Computed values

When orthorhombic Zr2BC2 in No. 69 is calculated with LAK, the calculated band-gap energy is 0.00 eV.
When a sheet of monoclinic AlCuI4 in No. 12 (3 layers) is calculated with DFT (PBE), the calculated band-gap energy is 0.36 eV.
When In2GaAlSb4 in Cm is calculated with PW91 (remark: doubtful: the gap is so narrow that the bands may be crossed or inverted), the calculated band-gap energy is 0.02 eV.
We ran HSE06 hybrid DFT on low cristobalite (silica) and found that its calculated band-gap energy is 7.42 eV. Experimentally, SiO2 (hexagonal, P3121) has a band gap of 8.9 eV (direct).
When the (001) face of face-centered cubic iridium (15.3 Å film) is calculated with r2SCAN meta-GGA, the calculated band-gap energy is 0.00 eV. Measurements on bulk Ir (Fm-3m) find a band gap of 0 eV (a metal, no gap).
We ran r2SCAN+rVV10 on a sheet of GeBi2Te4 in R-3m (2 layers) and found that its calculated band-gap energy is 0.99 eV. Experimentally, bulk GeBi2Te4 (R-3m) has a band gap of 0.2 eV (0 K).
We ran WC on the (100) face of D022 Pd3V in No. 139 (5.7 Å film) and found that its calculated band-gap energy is 0.00 eV.
We ran HSE06@PBE on the (101) face of tetragonal Na4SSe in No. 123 (3.8 Å film) and found that its calculated band-gap energy is 3.02 eV.
When orthorhombic NiFeB2 in No. 38 is calculated with RPBE, the calculated band-gap energy is 0.00 eV.
When the (110) face of tetragonal ZnBeSe2 in No. 122 (5.8 Å film) is calculated with HSE06@PBE, the calculated band-gap energy is 3.04 eV.
When rhombohedral LuRbSe2 in No. 166 is calculated with HSE06@PBE, the calculated band-gap energy is 2.93 eV.
When the (100) surface of ZrGeO4 in Cmmm (9.8 Å film) is calculated with HSE06@PBE, the calculated band-gap energy is 2.38 eV.
When trigonal Cd3ZnMg2SSe5 in No. 156 is calculated with DFT (PBE), the calculated band-gap energy is 0.91 eV.
When the (010) surface of Ta2O5 in Cmmm (13.0 Å film) is calculated with PBE0@PBE, the calculated band-gap energy is 3.50 eV. Measurements on bulk Ta2O5 (phase not stated) find a band gap of 4.0 eV (approximate).
When monoclinic AgSO3F (silver fluorosulfate) in No. 12 is calculated with HSE06@PBE, the calculated band-gap energy is 4.62 eV.
When the (11-20) face of rhombohedral Al2CTe in No. 160 (3.6 Å film) is calculated with HSE06 hybrid DFT, the calculated band-gap energy is 2.25 eV.
When the (0001) face of tellurium-I (13.9 Å film) is calculated with HSE06 hybrid DFT, the calculated band-gap energy is 0.00 eV. Measurements on bulk Te (hexagonal, P3121) find a band gap of 0.33 eV.
We ran WC on the (10-10) face of rhombohedral PbMg in No. 166 (9.3 Å film) and found that its calculated band-gap energy is 0.00 eV.
We ran DFT (PBE) on hexagonal NiPdSi in No. 189 and found that its calculated band-gap energy is 0.00 eV.
When the (11-20) surface of ZrWC2 in P-6m2 (4.6 Å film) is calculated with AM05, the calculated band-gap energy is 0.00 eV.
When AgBi2S3Br in P21/m is calculated with HSE06@PBE, the calculated band-gap energy is 1.41 eV.
When otavite (CdCO3) in R-3c is calculated with GW (G0W0 from PBE), the calculated band-gap energy is 4.90 eV.
We ran HSE06@PBE on the (100) face of orthorhombic Zn3SeTe2 in No. 44 (4.2 Å film) and found that its calculated band-gap energy is 3.31 eV.
When the (0001) face of alpha-gallium oxide (4.5 Å film) is calculated with DFT (PBE), the calculated band-gap energy is 2.26 eV. Experimentally, bulk Ga2O3 (α, corundum, R-3c) has a band gap of 5.1 eV.